Calculated properties

r2SCAN meta-GGA predicts that magnesium zinc tungsten nitride (MgZnW2N4) (space group P-3m1) has an energy above hull of 66 meV/atom, a cohesive energy of 5.48 eV/atom, a density of 10.75 g/cm³ and a formation energy with spin-orbit coupling of -0.678 eV/atom. r2SCAN meta-GGA predicts that Ca5Ga2Al3Sn intermetallic (space group P-6m2) has a mean Bader charge (Ca) of 1.30 e, a mean Bader charge (Ga) of -1.93 e, a mean Bader charge (Al) of -0.07 e and a mean Bader charge (Sn) of -2.40 e. r2SCAN+rVV10 gives potassium platinum phosphide (K2PtP2) (space group Cmcm) an electron density of states mass of 3.3 m_e, an effective density of conduction states at 300 K of 1.5e+20 per cm³, a distance to the next conduction band of 0.00 eV, a hole mass of 0.41 m_e, a hole density of states mass of 3.8 m_e and an effective density of valence states at 300 K of 1.9e+20 per cm³. r2SCAN meta-GGA gives Ir2CuZn intermetallic (space group C2/m) a field gradient Vzz (Cu) of -4.08 ×10²¹ V/m², a field gradient's asymmetry (Cu) of 0.27, a quadrupole coupling size (Cu) of 21.7 MHz, a highest NQR line (Cu) of 11.0 MHz, a field gradient Vzz (Zn) of -6.93 ×10²¹ V/m² and a field gradient's asymmetry (Zn) of 0.05. r2SCAN meta-GGA gives ZnInGa5 (space group P4/mmm) a volume of 19 Å³ per atom. r2SCAN meta-GGA gives MnRuIrGa (space group F-43m) an elastic constant (C11) of 351 GPa, an elastic constant (C12) of 173 GPa and an elastic constant (C44) of 153 GPa. r2SCAN meta-GGA gives Y3RuZn (space group Fmmm) an interband ε2 (3 eV) of 13 and an interband ε2 (5 eV) of 6.2. r2SCAN+rVV10 predicts that KYSiSe4 (space group P21) has an electrons per atom (filled shells, K 3p) of 6.0, a band centre from the valence band top (filled shells, K 3p) of -13.24 eV, an electrons per atom (filled shells, Y 4d) of 1.7, an electrons per atom (filled shells, Si 3p) of 2.3, an electrons per atom (filled shells, Se 4p) of 4.7 and a band centre from the valence band top (filled shells, Se 4p) of -1.87 eV. r2SCAN+rVV10 gives radium selenide (RaSe3) (space group P-421m) a formation energy of -1.2 eV per atom. r2SCAN+rVV10 predicts that KSnBrF2 (space group P21/m) has an electron mass (along b) of 0.55 m_e, an electron mass (normal to the ab plane) of 0.73 m_e and an electron mass (along a) of 1.4 m_e. r2SCAN meta-GGA predicts that lanthanum platinum chromium oxide (LaPtCrO6) (space group P-31c) has an electrons per atom (filled shells, La 5d) of 1.0, a band centre from the valence band top (filled shells, La 5d) of -3.84 eV, an electrons per atom (filled shells, La 4f) of 0.2, a band centre from the valence band top (filled shells, La 4f) of -2.57 eV, an electrons per atom (filled shells, Pt 5d) of 7.5 and a band centre from the valence band top (filled shells, Pt 5d) of -4.12 eV. r2SCAN+rVV10 predicts that Fr2BrCl (space group R-3m) has an energy above hull of 52 meV/atom, a density of 4.96 g/cm³ and a formation energy with spin-orbit coupling of -2.077 eV/atom. r2SCAN meta-GGA predicts that HfTi4Rh (space group C2/m) has an elastic constant (C44) of 63.5 GPa, an elastic constant (C55) of 65.2 GPa, an elastic constant (C66) of 70.7 GPa, an elastic constant (C15) of 8.9 GPa, an elastic constant (C25) of -8.1 GPa and an elastic constant (C35) of -10.2 GPa. r2SCAN+rVV10 gives rubidium cadmium chloride (Rb4CdCl6) (space group R-3c) a formation energy of -2.1 eV per atom. In the lab, Rb4CdCl6 (R-3c) shows a formation enthalpy of -2180 kJ/mol (by solution calorimetry). r2SCAN+rVV10 gives C8H15N3S (space group P-1) a field gradient Vzz (S) of 21.6 ×10²¹ V/m², a field gradient's asymmetry (S) of 0.43, a quadrupole coupling size (S) of 36.3 MHz and a highest NQR line (S) of 18.7 MHz. r2SCAN+U gives strontium titanium oxide (SrTi4O8) (space group P-1) a bulk modulus of 84 GPa. r2SCAN meta-GGA gives Cu4Zn8In intermetallic (space group I4/mmm) a field gradient Vzz (Cu) of 3.46 ×10²¹ V/m², a field gradient's asymmetry (Cu) of 0.91, a quadrupole coupling size (Cu) of 18.4 MHz, a highest NQR line (Cu) of 10.4 MHz, a field gradient Vzz (In) of 0.80 ×10²¹ V/m² and a field gradient's asymmetry (In) of 0.00. r2SCAN meta-GGA gives yttrium chromium cobalt carbide (Y2Cr4Co3C3) (space group C2/c) a mean Bader charge (Y) of 1.68 e, a mean Bader charge (Cr) of 0.89 e, a mean Bader charge (Co) of -0.72 e and a mean Bader charge (C) of -1.59 e. r2SCAN+U gives lithium cadmium cobalt fluoride (Li2CdCoF6) (space group R3) a mean electron effective mass of 0.58 electron masses. r2SCAN+U+rVV10 shifted to the HSE06 gap predicts that thallium manganese iron chloride (TlMnFe2Cl8) (space group P1) has a refractive index at long wavelengths of 1.91, an electronic permittivity of 3.66, a refractive index at 589 nm of 2.00, a birefringence at long wavelengths of 0.047, a birefringence at 589 nm of 0.027 and an onset of direct absorption at 1 per μm of 1.70 eV. r2SCAN meta-GGA gives lanthanum cobalt ruthenium phosphide (La2Co3RuP4) (space group P-4m2) a resistivity times mean free path along worst axis of 58.6 ×10⁻¹⁶ Ω m². r2SCAN meta-GGA predicts that magnesium aluminum fluoride (MgAlF5) (space group C2/c) has an energy above hull of 38 meV/atom, a cohesive energy of 5.20 eV/atom and a density of 3.17 g/cm³. r2SCAN meta-GGA gives Li2LaIO6 (space group R-3) an electron mass (in the ab plane) of 1.8 m_e and an electron mass (along c) of 0.93 m_e. r2SCAN meta-GGA predicts that YMgZnAl intermetallic (space group F-43m) has a formation energy of -0.3 eV per atom.